Simulation summary

Q: What does r²SCAN give for 2H-Si0.5Ge0.5?
A: The shear modulus (VRH average) is 63.90 GPa, the Hill Young's modulus EH is 152.9 GPa, the relative energy vs. the Pmm2 polymorph is 16.72 meV per atom, the Poisson's ratio (Voigt–Reuss–Hill average) is 0.197 and the Vickers hardness predicted by an empirical model is 9.650 GPa.

Task: estimate the r²SCAN result for orthorhombic Ba2ZrTiO6 (Pmm2, orthorhombic) (ε_[001] = +0.75%, uniaxial).
Answer: strain-induced change in total energy 0.364 meV per atom and uniaxial tensile stress (negative in compression) 1.344 GPa

Q: What does GGA-PBE give for ScPb2SbO6 (Fm-3m)?
A: The frequency of the lowest Γ-point optical mode (negative values denote imaginary frequencies) is -142.9 cm-1.

Task: estimate the PET-OMat-S (machine-learned potential) result for orthorhombic ScTiN2 (Pmmn, orthorhombic).
Answer: atomic volume 10.5 Å3/atom

Task: estimate the r²SCAN result for SrCaCr2F10 (I4/mmm).
Answer: largest local magnetic moment (spin contribution) 2.880 μB

Task: estimate the r²SCAN result for trigonal Mg3S2Se (P3m1, trigonal).
Answer: theoretical bandgap energy 3.42 eV

Task: estimate the DFT-LDA result for beta-Mg2Si.
Answer: atomic volume 20.8 Å3/atom
Experiment gives it a volume of 21.34 Å³/atom (diffraction).

Q: What does GGA-PBEsol give for α-cristobalite-like CO2?
A: The atomic volume is 7.6 Å3/atom.
When CO2 (Pa-3) is measured, the volume is 14.82 Å³/atom (150 K, diffraction).

Q: What does GW (G0W0@PBE) give for tetragonal ordered Sn0.5Ge0.5O2 (I-4m2, tetragonal)?
A: The theoretical bandgap energy is 2.67 eV.

Q: What does PBE+D3(BJ) give for hexagonal VWSe4 (P-6m2, hexagonal)?
A: The ΔHf is -0.62 eV/atom.

Task: estimate the revPBE+D3 result for a two-dimensional structure of BiInSe2Te (isotropic in-plane strain of +1%) (remark: doubtful).
Answer: E_vac − E_VBM 5.74 eV

Q: What does GGA-PBE give for TaPBr (P-3m1)?
A: The density of states within about 0.4 eV of the Fermi energy is 0.429 states/eV per atom.

Task: estimate the PET-OMat-S (machine-learned potential) result for trigonal ordered Sn0.2Si0.8C (P3m1, trigonal).
Answer: bulk modulus B 179 GPa

Task: estimate the GGA-PBE result for rhombohedral CuAgTa2O6 (R32, rhombohedral).
Answer: atomic volume 11.7 Å3/atom

Q: What does HSEsol give for rhombohedral Zn2PBr (R3m, rhombohedral)?
A: The theoretical direct band gap is 0.701 eV.

Q: What does GW (G0W0@PBEsol) give for monoclinic GeSi11 (Cm, monoclinic)?
A: The theoretical bandgap energy is 0.81 eV.